Simulation summary

HfZr3O8 (P-4m2) was studied in HSE06@PBE, where its computed smallest direct gap equals 6.148 eV.

Within vdW-DF-cx, AsHgI₂N (Amm2, orthorhombic) (at 3 GPa) is found to have a computed smallest direct gap of 1.055 eV.

NbO₅Ta (Pmc2₁, orthorhombic) (-1.5% uniaxial strain along [010]) was studied in AM05, where its computed smallest direct gap equals 2.548 eV.

Ge₂SSe₃Sn₂ (Pm, monoclinic) (+1.2% uniaxial strain along [100]) was studied in PBEsol0, where its computed smallest direct gap equals 1.970 eV.

Al₂Ga₂O₈Sn (C2/m, monoclinic) (+3% uniaxial strain along [001], other dimensions held) was studied in revPBE, where its computed smallest direct gap equals 2.001 eV.

MoS₅Se₃W₃ (Pm, monoclinic) was studied in GW (G0W0 from PBE), where its computed smallest direct gap equals 1.720 eV.

Experiment gives unstrained GeN2Zn (orthorhombic, Pna21) a band gap of 3.3 eV (direct). Within DFT (LDA), GeN₂Zn (P2₁/c, monoclinic) (+1.5% biaxial strain in the (001) plane) is found to have a computed smallest direct gap of 1.690 eV.

Experimentally, MgZnO2 (alloy, P63mc) has a band gap of 4.5 eV (film). Within HSE06@PBE, MgZnO2 (P-4m2) (at 4 GPa) is found to have a computed smallest direct gap of 3.854 eV.

Within DFT-PBEsol, BaO₆SrZr₂ (P4/mmm, tetragonal) (at 3 GPa) is found to have a computed smallest direct gap of 3.329 eV.

Ga₂N₆ScY₃ (Cm, monoclinic) was studied in RPBE, where its computed smallest direct gap equals 1.924 eV.

CuAu-ordered Ga₀.₅Al₀.₅As was studied in GW (G0W0 from PBE), where its computed smallest direct gap equals 1.931 eV.

When O2Zr (tetragonal, P42/nmc) is measured, the smallest direct gap is 5.87 eV (film, nanostructure, 5 nm layers in Al2O3 nanolaminate, Al2O3 absorption subtracted, optical transmission and reflection). Within DFT-PBEsol, O₂Zr (P4₂/nmc, tetragonal) (-1.5% uniaxial strain along [001]) is found to have a computed smallest direct gap of 3.911 eV.